Compound, Symmetry, Theory, Remark, Result, observed
Ag2SeO3, No. 14, r2SCAN + spin-orbit coupling, -, r2SCAN+SOC band gap 2.19 eV, "band gap 3.72 eV (powder, diffuse reflectance)"
CaPd3, No. 139, r²SCAN, -, DOS at EF 0.65 per eV per atom, -
PtCuSi, No. 216, r²SCAN, -, interband contribution to ε2 at 0.5 eV 68; interband contribution to ε2 at 0.75 eV 33; interband contribution to ε2 at 1 eV 27; interband contribution to ε2 at 1.25 eV 13; interband contribution to ε2 at 1.5 eV 6.0; interband contribution to ε2 at 2 eV 2.8, -
CsRbOsF6, No. 149, HSE06, -, calculated bandgap energy 2.3 eV, -
AgIn4, No. 87, r²SCAN, -, calculated bandgap energy 0.0 eV, -
AlTaO4, No. 109, r²SCAN, -, electron density-of-states effective mass 1.6 mₑ; effective density of states in the conduction band at 300 K 5e+19 cm^-3; CB1–CB2 separation 0.57 eV; effective mass of a hole (m*h) 1.8 mₑ; density-of-states mass md* for holes 1.8 mₑ; NV (300 K) 6.1e+19 cm^-3, -
CoNi4Ru, No. 12, r²SCAN, -, calculated bandgap energy 0.0 eV, -
CuZnF6, P-31c, r²SCAN, -, stiffness coefficient c11 82.5 GPa; stiffness coefficient c12 27.7 GPa; stiffness coefficient c13 39.1 GPa; stiffness coefficient c33 127 GPa; stiffness coefficient c44 45.9 GPa; stiffness coefficient c15 -1.9 GPa, -
SrIrPd2Ga4, R-3m, r²SCAN, -, bare Drude plasma energy 4.63 eV; minimum unscreened plasma energy over polarizations 2.72 eV; lowest plasmon energy 13.77 eV; −Re(ε)/Im(ε) at a wavelength of 633 nm 0.08; solar-weighted absorptance of an optically thick sample 46 %; luminous transmittance T_lum for a 10 nm thin film 33 %, -
La4GeBiSe2, No. 10, r2SCAN+rVV10, -, incompressibility 63 GPa, -
Cs3Hg2MnCl9, No. 166, r2SCAN+U+rVV10, -, formation energy -1.6 eV atom⁻¹, -
Rb3K2OsO6, No. 12, r²SCAN, -, cohesive energy with SOC 3.91 eV atom⁻¹, -
K2CN4O5, No. 14, r²SCAN, -, electron effective mass along an axis tilted 22 degrees from [101] 3.6 mₑ; electron effective mass along the b axis 5.6 mₑ; electron effective mass along an axis tilted 18 degrees from [10−1] 17 mₑ, -
BaCaAl, No. 107, r²SCAN, -, dip position in the reflection spectrum 480 nm; reflectance at the dip minimum 44 %, -
Tb2GeNbN5, Cmc21, HSE06, 4f levels left out, calculated bandgap energy 1.0 eV, -
ordered Ba0.5Sr0.5AgH3, No. 15, r²SCAN, -, formation energy -0.3 eV atom⁻¹, -
Ce4UO8S2, No. 166, r2SCAN+rVV10, -, volume magnetization μ0M 0.097 T; degree of spin polarisation at the Fermi energy 100 %, -
NiRh3Ge, No. 63, r2SCAN + spin-orbit coupling, -, mL(Ni) with spins along the a direction 0.046 Bohr magnetons; orbital magnetic moment of nickel with spins along the b axis 0.054 Bohr magnetons, -
Cu2AuZn, P4/mmm, r²SCAN, -, Fermi-level density of states g(EF) in the presence of SOC 0.28 per eV per atom, -
Sn4AsTe2S, No. 10, r2SCAN+rVV10, -, "real dielectric function ε1(633 nm) -9.0; optical dielectric constant (imaginary part, 633 nm) 49", -
Pb2SICl, No. 156, r2SCAN+rVV10 shifted to the HSE06 gap, -, no(589 nm) 2.74; refractive index at 589 nm for light polarized along c 2.77, -
Rb4PbGe3Br12, Im-3m, r2SCAN+rVV10, -, Ge–Br nearest-neighbor distance 2.68 Å; Pb–Br nearest-neighbor distance 2.89 Å; Rb–Br nearest-neighbor distance 3.93 Å, -
Rb3UPu2Te6, No. 12, r2SCAN+rVV10, -, Pu–Te nearest-neighbor distance 3.17 Å; U–Te nearest-neighbor distance 3.17 Å; Rb–Te nearest-neighbor distance 3.63 Å, -
MgCu4In, No. 216, r²SCAN, -, R(450 nm) 67 %; R(550 nm) 66 %; R(633 nm) 61 %; R(650 nm) 58 %, -